According to r²SCAN, CeRhSi₂ in Cmcm, No. 63 has a V/N of 18.5 Å³ per atom.

According to r²SCAN, CdGd₂Sb₄ in P4̄m2, No. 115 has a theoretical density of 7.62 g/cc, a decomposition energy ΔE_d (compound minus competing phases) of 34 meV/atom, a cohesion energy of 3.53 eV per atom and a N(E_F) of 0.30 per eV per atom.

According to r²SCAN, B₄Re₃ScW₂ in Pmmm, No. 47 has an incompressibility of 321 GPa.

According to PBE+U, Br₄Fe₂O in C2/m, No. 12 has an E_form of -0.76 eV per atom.

At the r²SCAN level, LiMo3Se3 in C2/m shows a V/N of 21.8 Å³ per atom.

According to r²SCAN, CrRb₄Se₃ in Cc, No. 9 has a net magnetic moment μ of 0.00 μB/atom.

According to constrained RPA (on r2SCAN's bands without spin), Ag₂CsF₅ in I4₁md, No. 109 (bands: r2scan) has a Hubbard parameter U of the frontier d bands in the constrained random-phase approximation of 3.8 eV, an on-site exchange interaction J of the frontier d bands in the constrained random-phase approximation of 0.57 eV, a U_cRPA/W for the frontier d states of 2.19 and an ion-to-ion electron-transfer cost over the orbitals' spread due to hopping of 2.29.

According to r²SCAN, NaO₆OsRa₂ in R3̄m, No. 166 has an E_form of -2.11 eV per atom.

At the DFT-LDA level, F₈IRb in Amm2, No. 38 shows a V/N of 13.9 Å³ per atom.

In experiments on Li8O6Si (P63cm), the volume is 9.03 Å³/atom (diffraction). At the r²SCAN level, Li₈O₆Si in P6₃cm, No. 185 shows a V/N of 8.9 Å³ per atom.

At the r2SCAN+rVV10, from the elastic constants level, Ag₂HgSe₄Sn in Pc, No. 7 shows a polycrystalline longitudinal sound velocity of 3.13 km/s, a transverse elastic wave velocity v_t of the polycrystalline material of 1.31 km/s and a θ_D from the elastic constants C_ij of 144 K.

At the r²SCAN level, Cl₃H₄NNi in I4/mcm, No. 140 shows a theoretical density of 2.70 g/cc, a decomposition energy ΔE_d (compound minus competing phases) of 25 meV/atom and a cohesion energy of 3.29 eV per atom.